Simulation summary

With LDA, we obtain for NaCl-type aluminum antimonide a density of states within about 0.2 eV of the Fermi energy of 0.558 states/eV per atom and a mean Fermi velocity ⟨vF⟩ of 8.904 10⁵ m/s.
With rigid-ion Morse (force field), we obtain for MgZnO2 (space group P4/mmm) (+1.5% biaxial strain parallel to (001), zero out-of-plane strain) a strain energy Es of 5.137 meV per atom and a direction-averaged in-plane stress σip (positive for tension) of 5.604 GPa.
Calculations on B1 cesium chloride (-2% axial strain in the [110] direction) with PET-OMAD-S (machine-learned potential) yield a V/N of 40.6 A^3/atom. In the lab, unstrained CsCl (Fm-3m) shows a volume of 43.24 Å³/atom (diffraction).
With PBEsol+D3(BJ), we obtain for rutile-type silica a total-energy difference E − E_Ama2 of -17.98 meV per atom.
With MACE-MPA-0 (machine-learned potential), we obtain for Hf3TiC4 (space group Pm-3m) a B0 of 268 GPa.
Calculations on AlIn3N4 (space group P-43m) with r2SCAN (remark: doubtful) yield a harmonic mean of the directional hole effective masses of 1.436 m_0.
With r2SCAN+D3(BJ), we obtain for Al4Te2SeS (space group P3) a harmonic mean of the directional hole effective masses of 0.352 m_0.
Calculations on InGa2P2As (space group P3m1) with PBEsol yield a formation enthalpy of -0.29 eV/atom.
Calculations on Co2ZrSnH6 (space group Amm2) (spin polarization neglected) with LDA yield a density of states within about 0.2 eV of the Fermi energy of 0.483 states/eV per atom.
With HSE06@PBE, we obtain for Ga2AlBP4 (space group Pm) a calculated bandgap of 1.47 eV.
With GFN1-xTB (tight binding), we obtain for alpha-Ga2O3 (space group R-3c) (-1.5% biaxial strain in the (11-20) plane) a strain energy Es of 3.234 meV per atom and a direction-averaged in-plane stress σip (positive for tension) of -3.461 GPa.
With TPSS, we obtain for Mn5O8 (space group C2/m) (-3.6% axial strain in the [010] direction) a magnetic moment of 0.08 μB/atom.
With LDA, we obtain for a sheet of CdZnCl4 (isotropic in-plane strain of +3.6%) a strain energy Es of 15.65 meV per atom and an average in-plane stress (tensile positive) of 1.700 N/m.
With MACE-MPA-0 (machine-learned potential), we obtain for Ta3Nb3In2 (space group Pmm2) (remark: without LO-TO splitting) an ω_max(Γ) of 96 cm^-1.
With PBE, we obtain for zinc-blende ZnS (remark: doubtful: it includes the strain energy of another functional's geometry) a formation enthalpy of -0.81 eV/atom. As measured, it has a formation enthalpy of -205.98 kJ/mol (298 K, more stable of two crystalline forms).
With r2SCAN, we obtain for ZrSi3O8 (space group P3) (uniaxial ε_[0001] = +1.6%, ε⊥ = 0) a strain energy Es of 2.104 meV per atom and a longitudinal stress in uniaxial tension (+) or compression (−) of 2.643 GPa.
With PBEsol, we obtain for HfTa2Nb2N5 (space group I4/mmm) a V/N of 10.7 A^3/atom.
Calculations on rutile GeO2 (space group P42/mnm) (-2% biaxial strain in the (001) plane) with rigid-ion Morse (force field) yield a strain energy Es of 12.63 meV per atom and a direction-averaged in-plane stress σip (positive for tension) of -11.18 GPa.
With PBE, we obtain for Na3CaBiSe4 (space group P-43m) a formation enthalpy of -0.90 eV/atom.
With r2SCAN, we obtain for NbMoC2 (space group Pmm2) (+0.5% equibiaxial strain in (001)) a unit-cell edge length a of 2.861 Å, a cell parameter along the b axis of 2.999 Å, a lattice parameter c of 5.145 Å, a D_calc of 8.008 g/cm3, an average distance from each atom to its closest neighbor of 2.217 Å and a shortest C–X distance (X in the first shell) of 2.191 Å.
Calculations on CoAg (space group R-3m) (magnetic ordering: ferromagnetic) with PBEsol yield a calculated bandgap of 0.00 eV.
Calculations on GaAlB2N4 (space group Amm2) (uniaxial ε_[100] = +2%, ε⊥ = 0) with LDA yield a harmonic mean of the directional hole effective masses of 0.654 m_0.
Calculations on CoNi2Si6 (space group Immm) (+1.5% axial strain in the [100] direction) with MACE-MPA-0 (machine-learned potential) yield a strain energy Es of 1.595 meV per atom and a longitudinal stress in uniaxial tension (+) or compression (−) of 2.558 GPa.
With PBEsol, we obtain for Ga3AlAs4 (space group Pm) (+2% biaxial strain parallel to (001), zero out-of-plane strain) a direction-averaged in-plane stress σip (positive for tension) of 3.235 GPa.